Computed values

We ran r2SCAN+D3(BJ) on A7 P (space group R-3m) and found that its unit cell dimension a is 3.439 Å, its cell length c is 9.045 Å, its crystallographic density D_x is 3.330 g/cm³, its mean distance to the closest neighbouring atom is 2.287 Å, its minimum first-shell coordination distance d_min of P is 2.287 Å and its maximum distance from P to its first-shell neighbors is 2.287 Å. Experiment gives P (white (cubic), I-43m) a density of 1.82 g/cm³.
When ordered Sn₁.₅Si₁.₅C₄ (space group R3m, #160) (at 6 GPa) is calculated with r2SCAN, the unit cell dimension a is 3.219 Å, the cell length c is 55.40 Å, the crystallographic density D_x is 5.377 g/cm³, the mean distance to the closest neighbouring atom is 1.881 Å, the minimum first-shell coordination distance d_min of C is 1.575 Å and the maximum distance from C to its first-shell neighbors is 2.179 Å.
We ran r2SCAN+D3(BJ) on C₂₀H₁₆Br₄FeS₈Se₈ (space group P1̄, #2) (-2.4% biaxial strain in the (010) plane) and found that its unit cell dimension a is 6.498 Å, its b-axis lattice constant is 8.338 Å, its cell length c is 32.42 Å, its crystallographic density D_x is 2.881 g/cm³, its mean distance to the closest neighbouring atom is 1.459 Å and its minimum first-shell coordination distance d_min of Fe is 2.341 Å.
When Zr₂WTiTe₈ (space group C2/m, #12) (-4.5% biaxial strain in the (100) plane) is calculated with r2SCAN+rVV10, the unit cell dimension a is 14.03 Å, the b-axis lattice constant is 7.293 Å, the cell length c is 6.296 Å, the crystallographic density D_x is 7.397 g/cm³, the mean distance to the closest neighbouring atom is 2.776 Å and the minimum first-shell coordination distance d_min of Zr is 2.828 Å.
When Ta₅W₂ (space group R3̄m, #166) is calculated with r2SCAN, the unit cell dimension a is 4.631 Å, the cell length c is 19.60 Å, the crystallographic density D_x is 17.41 g/cm³ and the mean distance to the closest neighbouring atom is 2.745 Å.
We ran PBEsol on TaMnPd₆ (space group P4/mmm, #123) (at 5 GPa) and found that its unit cell dimension a is 3.859 Å, its cell length c is 7.701 Å, its crystallographic density D_x is 12.66 g/cm³, its mean distance to the closest neighbouring atom is 2.717 Å, its minimum first-shell coordination distance d_min of Mn is 2.729 Å and its maximum distance from Mn to its first-shell neighbors is 2.739 Å.
When Li₇Mg₅Ni₄Ag₂ (space group Cm, #8) is calculated with r2SCAN, the unit cell dimension a is 17.85 Å, the b-axis lattice constant is 4.410 Å, the cell length c is 7.508 Å, the crystallographic density D_x is 3.804 g/cm³, the mean distance to the closest neighbouring atom is 2.607 Å and the interaxial angle β in the conventional cell is 113.6 deg.
We ran HSE06 on BiGaTeO₆ (space group P312, #149) and found that its unit cell dimension a is 5.155 Å, its cell length c is 5.015 Å, its crystallographic density D_x is 7.228 g/cm³ and its mean distance to the closest neighbouring atom is 1.978 Å. When it is measured, a = 5.107, c = 4.932 Å (single crystal).
We ran r2SCAN on La₃RuGa (space group Fmmm, #69) and found that its unit cell dimension a is 6.756 Å, its b-axis lattice constant is 9.567 Å, its cell length c is 16.34 Å, its crystallographic density D_x is 7.387 g/cm³, its mean distance to the closest neighbouring atom is 2.929 Å and its minimum first-shell coordination distance d_min of Ru is 3.030 Å.
When Nb₃Co₈Pt (space group P3m1, #156) is calculated with r2SCAN, the unit cell dimension a is 4.755 Å, the cell length c is 7.798 Å, the crystallographic density D_x is 10.28 g/cm³, the mean distance to the closest neighbouring atom is 2.487 Å, the minimum first-shell coordination distance d_min of Pt is 2.763 Å and the maximum distance from Pt to its first-shell neighbors is 2.889 Å.
When α-B2O3 (space group P3121) is calculated with r2SCAN, the unit cell dimension a is 4.347 Å, the cell length c is 8.355 Å, the crystallographic density D_x is 2.537 g/cm³, the mean distance to the closest neighbouring atom is 1.368 Å, the minimum first-shell coordination distance d_min of B is 1.366 Å and the maximum distance from B to its first-shell neighbors is 1.374 Å. Measurements on it find a = 4.336, c = 8.34 Å and a density of 2.56 g/cm³ (B2O3-I (hexagonal)).
We ran PBEsol on Ni5Cu (space group P-6m2) (-0.75% biaxial strain in the (0001) plane) and found that its unit cell dimension a is 2.435 Å, its cell length c is 12.20 Å, its crystallographic density D_x is 9.461 g/cm³, its mean distance to the closest neighbouring atom is 2.435 Å, its minimum first-shell coordination distance d_min of Cu is 2.435 Å and its maximum distance from Cu to its first-shell neighbors is 2.507 Å.
When Fr₄NaAg₃S₄ (space group C2/m, #12) (at 4 GPa) is calculated with r2SCAN, the unit cell dimension a is 15.12 Å, the b-axis lattice constant is 6.744 Å, the cell length c is 8.409 Å, the crystallographic density D_x is 6.254 g/cm³, the mean distance to the closest neighbouring atom is 2.718 Å and the minimum first-shell coordination distance d_min of Fr is 3.409 Å.
When RuSi (space group P4/nmm) is calculated with r2SCAN, the unit cell dimension a is 3.087 Å, the cell length c is 5.536 Å, the crystallographic density D_x is 8.133 g/cm³, the mean distance to the closest neighbouring atom is 2.399 Å and the min. NN distance for Ru is 2.399 Å. In experiments on RuSi (cubic), the density is 8.246 g/cm³.
We ran r2SCAN on BaCuTeO₆ (space group P312, #149) and found that its unit cell dimension a is 5.140 Å, its cell length c is 5.784 Å, its crystallographic density D_x is 5.327 g/cm³ and its mean distance to the closest neighbouring atom is 2.010 Å.
When RhAgCuAl5 (space group P3m1) is calculated with r2SCAN, the unit cell dimension a is 4.253 Å, the cell length c is 7.887 Å, the crystallographic density D_x is 5.500 g/cm³ and the mean distance to the closest neighbouring atom is 2.495 Å.